First-principles data

| formula | symmetry | case | method | remark | result | experiment |
|---|---|---|---|---|---|---|
| LaAlO3 | Imma | - | GW (G0W0 from PBEsol) | - | calculated electronic band gap 5.23 eV | LaAlO3 (perovskite): band gap = 5.6 eV (d-state bandgap) |
| grattarolaite (Fe3PO7) | R3m | +2.4% biaxial (0001) strain at constant perpendicular cell length | mBJ | not the ground state | magnetization M 1.36 Bohr magnetons per atom | - |
| monoclinic Ta3WC4 | C2/c | - | DFT (PBEsol) | doubtful: it includes the strain energy of another functional's geometry | E_f -0.45 eV atom⁻¹ | - |
| cubic Sc3Zn | Pm-3m | - | PET-OMat-S (machine-learned potential) | - | mean atomic volume 21.4 Å³/atom | - |
| zircon-type ScPO4 | I41/amd | +0.75% uniaxial strain along [110] | DFT (PBEsol) | - | mean atomic volume 10.5 Å³/atom | unstrained ScPO4 (I41/amd): volume = 10.50 Å³/atom (diffraction) |
| rhombohedral Sc3AlO6 | R3 | - | DFT (PBE) | doubtful | hole effective mass m_h* harmonically averaged over directions 1.348 m_e | - |
| tetragonal FeIr6Au | P4/mmm | - | MACE-MPA-0 (machine-learned potential) | - | Voigt–Reuss–Hill shear modulus 140.9 GPa; Young's modulus (Voigt–Reuss–Hill average) 366.3 GPa; elastic constant C11 451.5 GPa; elastic constant C12 240.5 GPa; elastic constant C13 228.9 GPa; elastic constant C33 448.6 GPa | - |
| cubic Co2RuSi | Fm-3m | - | DFT (PBE) | - | magnetization M 0.94 Bohr magnetons per atom | - |
| cubic MgPb2TeO6 | Fm-3m | under biaxial strain of +1% in the (001) plane | r2SCAN meta-GGA | - | strain energy E_s 1.628 meV per atom; mean in-plane stress σ_∥ (positive = tensile) 2.292 GPa | - |
| trigonal tin dioxide | P3221 | - | SevenNet-l3i5 (machine-learned potential) | - | compression modulus 15 GPa | SnO2 (P42/mnm): bulk modulus = 212.3 GPa (adiabatic) |
| TaWCo6 | P4/mmm | - | TPSS | - | D(E) averaged from about 0.2 eV below to about 0.2 eV above E_F 0.916 states/eV per atom | - |
| tetragonal Pb2ZrHfO6 | P4mm | - | MACE-MPA-0 (machine-learned potential) | without LO-TO splitting | highest phonon wavenumber at q = 0 (without LO–TO splitting) 736 cm^-1 | - |
| rhombohedral H2HfTeO6 | R-3 | - | PW91 | - | calculated electronic band gap 2.80 eV | - |
| orthorhombic Fe2Pt3PdNi2 | Pmm2 | under uniaxial strain of -2.4% in the [001] direction | r2SCAN meta-GGA | - | magnetization M 1.24 Bohr magnetons per atom | - |
| tetragonal bismuth oxyselenide | I4/mmm | - | MS2 | - | calculated electronic band gap 0.59 eV | - |
| trigonal Ga4TeSeS2 | P3m1 | - | PBE+D3(BJ) | - | length of lattice vector a 3.776 angstrom; cell length c 15.74 angstrom; ρ_calc 4.697 g/cm3; mean nearest-neighbour distance 2.448 angstrom; smallest first-neighbour distance of selenium 2.482 angstrom; distance from Se to its farthest first-shell neighbor 2.482 angstrom | - |
| rock salt potassium chloride | Fm-3m | - | r2SCAN meta-GGA | - | calculated minimum direct band gap 5.851 eV | band gap = 8.7 eV (single crystal, direct) |
| GaAlSbBi | P3m1 | +0.75% biaxial strain in the (0001) plane | WC | - | mean atomic volume 30.6 Å³/atom | - |
| triclinic YTaIBr7 | P1 | - | optB88-vdW | - | E_f -1.66 eV atom⁻¹ | - |
| trigonal Ga3P2As | P3m1 | lattice parameters set to In3P2As values | PBEsol+D3(BJ) | - | calculated electronic band gap 0.00 eV | - |
| tetragonal BaTiO3 | P4mm | -1% uniaxial strain along [001] | rigid-ion Morse (force field) | doubtful | mean atomic volume 12.8 Å³/atom | unstrained BaTiO3 (P4mm): volume = 12.81 Å³/atom (298 K, diffraction) |
| BiSbSe3 | - | two-dimensional crystal, under an in-plane biaxial strain of +0.75% | DFT (PBE) | - | effective mass of electrons 0.11 m_e | - |
| marcasite-type FeSe2 | Pnnm | - | DFT-LDA | doubtful; without LO-TO splitting | highest phonon wavenumber at q = 0 (without LO–TO splitting) 334 cm^-1 | - |
| tetragonal V2AgO4 | I41/amd | NSP calculation | DFT-LDA | - | mean atomic volume 10.7 Å³/atom | - |
| tetragonal TaAl | P4/mmm | - | PBE+rVV10L | without LO-TO splitting | highest phonon wavenumber at q = 0 (without LO–TO splitting) 301 cm^-1 | - |
| orthorhombic copper(I) tetrabromoaluminate | Cmmm | - | PET-OMAD-S+D3(BJ) (machine-learned potential) | - | mean atomic volume 22.8 Å³/atom | CuAlBr4 (P-42c): volume = 29.04 Å³/atom (293 K, diffraction) |
| orthorhombic Pb2FeNbO6 | Pmm2 | lattice parameters set to Ba2FeNbO6 values | DFT (PBE) | - | D(E) averaged from about 0.2 eV below to about 0.2 eV above E_F 0.182 states/eV per atom; spin polarisation near the Fermi level -52.84 %; largest on-site spin moment 3.609 μB | unstrained PbFe0.5Nb0.5O3 (alloy, rhombohedral perovskite, R3): ordered moment = 2.55 μB (polycrystal, for Fe, 4.2 K, neutron diffraction) |
| rhombohedral LuGaAl2O6 | R3 | - | DFT (PBEsol) | - | E_f -2.91 eV atom⁻¹ | - |
| trigonal Hg2STe | P3m1 | - | DFT (PBE) | - | Voigt–Reuss–Hill shear modulus 11.33 GPa; Young's modulus (Voigt–Reuss–Hill average) 30.98 GPa; elastic constant C11 53.42 GPa; elastic constant C12 33.11 GPa; elastic constant C13 26.73 GPa; elastic constant C33 70.34 GPa | - |
| tetragonal SrFeCO2 | P4/mmm | under uniaxial strain of +0.75% in the [001] direction | r2SCAN+rVV10 | - | D(E) averaged from about 0.2 eV below to about 0.2 eV above E_F 0.227 states/eV per atom; spin polarisation near the Fermi level 14.95 %; largest on-site spin moment 2.924 μB | - |
| rhombohedral LiF2H | R-3m | - | revPBE+D3(BJ) | - | mean atomic volume 8.7 Å³/atom | - |
| monoclinic MgMn3Ge2O8 | C2/m | - | r2SCAN meta-GGA | - | largest on-site spin moment 4.530 μB | - |